Simulation summary

HSE06@PBE gives KSrCO₃F (P-6m2, no. 187) (-2% biaxial strain in the (0001) plane) a calculated direct band gap of 5.929 eV. In experiments on unstrained KSrCO3F (P-6m2), the optical gap is 6.36 eV (single crystal, UV transmission cut-off wavelength). LDA gives ScBa₂NbO₆ (P4/mmm, no. 123) (-1.6% biaxial strain in the (001) plane) a calculated direct band gap of 0.433 eV. HSE06 predicts that Ba₂ZrTiO₆ (Pmm2, no. 25) has a calculated direct band gap of 4.262 eV. GLLB-SC predicts that NaLiTaNbO₆ (R3, no. 146) (-1.6% biaxial strain in the (0001) plane) has a calculated direct band gap of 5.740 eV. GGA-PBE predicts that ScIn₄AlN₆ (Cm, no. 8) (-2% uniaxial strain along [100]) has a calculated direct band gap of 0.856 eV. GGA-PBE predicts that Mg₃CdZn₂Se₆ (P3m1, no. 156) has a calculated direct band gap of 1.215 eV. GGA-PBE predicts that MgZnTe2 (P-4m2) (+2.4% biaxial strain in the (110) plane) has a calculated direct band gap of 1.321 eV. GW (G0W0@PBEsol) gives silicon carbide (SiC) (P3m1, no. 156) (+1.2% biaxial strain in the (10-10) plane) a calculated direct band gap of 3.761 eV. As measured, unstrained SiC (3C, F-43m) has a smallest direct gap of 6.0 eV (298 K). GW (G0W0@PBE) gives wurtzite CdS (P63mc) (+2.4% biaxial strain in the (0001) plane) a calculated direct band gap of 1.952 eV. In the lab, unstrained CdS (hexagonal, P63mc) shows a band gap of 2.42 eV. PBE0 gives zirconium tetrachloride (ZrCl₄) (P2/c, no. 13) a calculated direct band gap of 5.653 eV. WC predicts that PbCdS₂ (Pmn2₁, no. 31) has a calculated direct band gap of 1.444 eV. r²SCAN gives 3R-molybdenum disulphide (R3m, no. 160) a calculated direct band gap of 1.868 eV. GGA-PBEsol predicts that an atomically thin sheet of InBiPBr (+4% biaxial strain in its plane) (remark: doubtful: the gap is so narrow that the bands may be crossed or inverted) has a calculated direct band gap of 0.028 eV. PBE0@PBE predicts that an atomically thin sheet of ordered In₀.₅Ga₀.₅S has a calculated direct band gap of 3.633 eV. LAK gives WGe2SiO8 (P3) a calculated direct band gap of 3.308 eV. HSE06@PBE gives magnesium telluride (MgTe) (Fm-3m, no. 225) (-2% uniaxial strain along [111]) a calculated direct band gap of 3.094 eV. When unstrained MgTe (zincblende, F-43m) is measured, the band gap is 3.4 eV (direct, low temperature). rev-vdW-DF2 predicts that ordered W₀.₅Mo₀.₅Te₂ (P-3m1, no. 164) (+1.5% biaxial strain in the (0001) plane, other dimensions held) has a calculated direct band gap of 0.803 eV. PBE0 predicts that Li3Sb (Fm-3m) has a calculated direct band gap of 3.735 eV. Measurements on Li3Sb (Fm-3m) find a smallest direct gap of 3.1 eV (film, optical). HSE06 predicts that yttrium tantalate (YTaO₄) (I-4m2, no. 119) has a calculated direct band gap of 4.439 eV. In the lab, YTaO4 (C2/c) shows a band gap of 5.0 eV (transmittance). PBE+D3 predicts that wurtzite-derived β-copper gallium oxide has a calculated direct band gap of 0.221 eV. Experimentally, it has an optical gap of 1.47 eV (at an unstated temperature, by diffuse reflectance, on a powder). PBE+D3(BJ) gives ordered In₀.₅Ga₀.₅N (P3m1, no. 156) a calculated direct band gap of 0.280 eV. Measurements on In0.5Ga0.5N (alloy, wurtzite, P63mc) find a band gap of 1.75 eV (film, 295 K, optical absorption). GW (G0W0@PBE) gives Ca₃AsSb (Pm-3m, no. 221) (+1.2% uniaxial strain along [110]) a calculated direct band gap of 0.915 eV. PBE+D3(BJ) gives ordered Ge₀.₅Si₂.₅N₄ (Pm, no. 6) (-1.5% biaxial strain in the (001) plane) a calculated direct band gap of 4.424 eV. BLYP gives ordered W₀.₅Mo₀.₅O₃ (P4mm, no. 99) (+0.8% uniaxial strain along [100]) (remark: doubtful: the gap is so narrow that the bands may be crossed or inverted) a calculated direct band gap of 0.039 eV.